Calculated properties

Task: estimate the GW (G0W0 from PBE) result for LiSbSe2 (space group No. 166).
Answer: calculated electronic band gap 1.00 eV

Q: What does r2SCAN+D3(BJ)-ATM give for Ag3Zn3Ge2 (space group Pmm2) (+2.4% biaxial strain in the (001) plane)?
A: The cell volume per atom is 16.5 Å^3/atom.

Q: What does GGA-PBEsol give for Ga2InSb3 (space group No. 21) (remark: without LO-TO splitting)?
A: The maximum zone-center phonon frequency (no LO-TO splitting) is 208 1/cm.

Q: What does GW (G0W0 from PBEsol) give for indium disilicate (space group No. 12)?
A: The calculated electronic band gap is 5.00 eV.

Task: estimate the PET-OMat-S (machine-learned potential) result for Cd2SSe (space group P4/mmm).
Answer: formation energy from the elements -0.48 eV/atom

Task: estimate the GGA-PBE result for Ag2PbSnSe4 (space group I-4) (+1.12% shear strain between [110] and [001]).
Answer: calculated electronic band gap 0.50 eV

Task: estimate the PBE+D3 result for Pb3Si3N8 (space group R3).
Answer: cell volume per atom 13.3 Å^3/atom

Task: estimate the DFT-LDA result for Sr2MgWO6 (space group I4/m).
Answer: unit-cell parameter a 5.497 Å, unit cell dimension c 7.902 Å, mass density 6.668 g/cm^3, average nearest-neighbor distance 2.054 Å, smallest first-neighbour distance of oxygen 1.913 Å and maximum first-shell bond length around oxygen 2.033 Å
When it is measured, a = 5.588, c = 7.945 Å (295 K, powder diffraction).

Task: estimate the MACE-MPA-0 (machine-learned potential) result for zinc-blende ScN (space group F-43m).
Answer: elastic Debye temperature θD 478.9 K
Measurements on ScN (Fm-3m) find a Debye temperature of 721 K.

Q: What does SevenNet-l3i5 (machine-learned potential) give for CdO6Si2Zn (space group No. 146)?
A: The cell volume per atom is 10.6 Å^3/atom.

Task: estimate the SevenNet-l3i5 (machine-learned potential) result for Au2Li (space group No. 65).
Answer: cell volume per atom 18.2 Å^3/atom

Q: What does rVV10 give for rock-salt boron nitride?
A: The energy relative to the P63/mmc phase is 1923 meV per atom.

Task: estimate the PBE0@PBE result for corundum-type In2O3 (space group R-3c) (+3% biaxial strain in the (0001) plane).
Answer: calculated minimum direct band gap 3.128 eV
As measured, unstrained In2O3 (cubic, Ia-3) has a band gap of 2.8 eV.

Task: estimate the MACE-MPA-0 (machine-learned potential) result for Al6AsP5 (space group No. 156).
Answer: elastic stiffness coefficient c44 37.48 GPa

Task: estimate the DFT-LDA result for Mo3S8Ta (space group No. 25) (-2.4% uniaxial strain along [001]).
Answer: DOS within ~0.4 eV of EF 0.234 states/eV per atom

Task: estimate the GGA-PBE result for ZrC (space group P63/mmc) (at 5 GPa).
Answer: density of states at the Fermi level 0.144 states/eV per atom and avg. Fermi velocity vF 6.812 10⁵ m/s